Calculations on LiBiBr4 [C2/m, no. 12] with HSE06 hybrid DFT yield a theoretical minimum direct band gap of 3.19 eV.
With QSGW with the vertex, we obtain for wurtsalt ZnZrN2 a quasiparticle band gap from QSGW including vertex corrections of 3.47 eV and a minimum direct band gap from QSGW with vertex corrections of 4.16 eV.
With r2SCAN meta-GGA, we obtain for YCu4P2 [P42/mnm, no. 136] an incompressibility of 132 GPa.
With B3LYP, we obtain for Mg26CdSe27 [Fm-3m, no. 225] a formation enthalpy of -1.4 eV per atom.
Calculations on RuB2 (001) [Pmmn, no. 59] with DFT (PBEsol) yield a surface energy σ of 3.2 J/m2.
Calculations on NiIrP [Pnma, no. 62] with r2SCAN meta-GGA yield a formation enthalpy of -0.4 eV per atom.
Calculations on an isolated Mn solute atom in Ta3B2 [P4/mbm, no. 127] with r2SCAN meta-GGA yield a dissolution energy of manganese of 0.55 eV, a heat of solution of manganese at its solubility limit of 0.64 eV and a lattice volume change per dissolved manganese atom of -7.0 Å³.
Calculations on Co24OS32 [Cm, no. 8] (spin-restricted) with r2SCAN meta-GGA yield a mean atomic volume of 14 A^3/atom.
With r²SCAN+U+rVV10, we obtain for LaNi2SbO6 [P-1, no. 2] a total magnetic moment per atom of 0.0 Bohr magnetons per atom.
Calculations on WGa31Sb8As24 [R3m] with r²SCAN+rVV10 yield a formation enthalpy of -0.3 eV per atom.
Calculations on spinel CdAl2O4 (100) [Fd-3m, no. 227] with r2SCAN meta-GGA yield a VBM depth below vacuum of 5.7 eV.
Calculations on Ag2ZnSnTeS3 [Cm, no. 8] with r²SCAN+rVV10 yield a density of 5.30 g/cm3, an energy above the lowest-energy combination of other phases of 80 meV atom⁻¹ and a cohesive energy of 3.29 eV per atom.
Calculations on SrSn [Cmcm] with r²SCAN+rVV10 yield an incompressibility of 38 GPa.
Calculations on Nb2TcOs (111) [Fm-3m, no. 225] with r2SCAN meta-GGA yield a surface energy σ of 2.8 J/m2.
With r2SCAN meta-GGA, we obtain for a H interstitial defect in Hf2InN [P63/mmc, no. 194] a binding energy for single-H insertion of -0.13 eV, a relaxation volume Ω_rel of an interstitial hydrogen atom of 1.7 Å³ and a H-induced change in net cell magnetic moment (one atom added) of 0.00 Bohr magnetons.
With r2SCAN meta-GGA, we obtain for Sc4HfN5 (105) [Immm, no. 71] a surface energy σ of 1.5 J/m2.
With r2SCAN meta-GGA, we obtain for Co2GaGe [Fm-3m, no. 225] a mean atomic volume of 12 A^3/atom.
With r²SCANh, we obtain for T2-MgAl2C2 [P-3m1, no. 164] a formation enthalpy of -0.2 eV per atom.
With r²SCAN+rVV10, we obtain for the (001) surface of Bi4Se3S3 [Pmc21] a surface energy σ of 0.3 J/m2.
With r2SCAN meta-GGA, we obtain for barite (BaSO4) a mean atomic volume of 15 A^3/atom. In the lab, BaSO4 (Pnma) shows a volume of 14.44 Å³/atom (diffraction).
With G0W0@r²SCAN, before the exciton, we obtain for rock-salt MgSe [Fm-3m] a one-shot GW bandgap before subtracting the exciton binding energy of 3.54 eV.
With r²SCANh, we obtain for Lu6In5SbO18 [Cm] a theoretical electronic band gap of 2.1 eV.
Calculations on TiNbFe4 [P-3m1, no. 164] with DFT (PBEsol) (remark: the magnetic order is undecided) yield a maximum atomic magnetic moment μ_max of 1.00 Bohr magnetons, a magnetization of 0.00 T and a magnitude of the spin polarisation P at the Fermi energy of 0.00 %.
Calculations on the (0001) surface of Cd2P2Se6 [R-3] with band alignment in G0W0 (on r²SCAN's bands) yield a G0W0 ionization potential of 6.78 eV and an EA (G0W0, most stable surface) of 4.39 eV.
Calculations on CdPdO2 [Pmna] with r2SCAN meta-GGA yield a density of 7.43 g/cm3, an energy above the lowest-energy combination of other phases of 47 meV atom⁻¹ and a cohesive energy of 3.59 eV per atom.
Calculations on a neutral vacancy on the vanadium sublattice in Mg5VO6 [C2/m, no. 12] (μ_V at the V-rich limit) with r²SCAN+U yield an E_f of 1.4 eV.
Calculations on Ti6N5 [C2/m, no. 12] with r²SCAN, for its lowest face yield a surface energy of 1.64 J/m2 and a work function Φ of 2.88 eV.
With the study of a defect in DD-RSH-CAM (on r²SCAN+rVV10's structures), we obtain for a P interstitial defect in Al2SbAs [P-4m2, no. 115] a donor ionisation energy EC − ED calculated with DD-RSH-CAM of 1.13 eV, a defect acceptor ionization energy EA − EV from DD-RSH-CAM of 0.90 eV and a min(ET − EV, EC − ET) for the deepest defect level in DD-RSH-CAM of 0.51 eV.
Calculations on AgBC4N4 [P-43m] with r2SCAN meta-GGA yield a density of 1.95 g/cm3, an energy above the lowest-energy combination of other phases of 585 meV atom⁻¹ and a cohesive energy of 5.56 eV per atom. In experiments on AgBC4N4 (P-43m), the density is 1.964 g/cm³ (cubic, X-ray density).
With r²SCAN+rVV10, we obtain for CaAuBi [F-43m, no. 216] an elastic shear modulus of 29 GPa and an elastic modulus of 75 GPa.
Calculations on Ho2O2S [P-3m1] with the study of doping limits (r²SCAN, against HSE06's band edges) yield an n-type doping limit (E_CBM − EF) of -0.63 eV and a p-type Fermi-level pinning energy above the valence-band maximum of 0.03 eV.
Calculations on Al2GeTe [I-42d] with r²SCANh yield a total magnetic moment per atom of 0.0 Bohr magnetons per atom.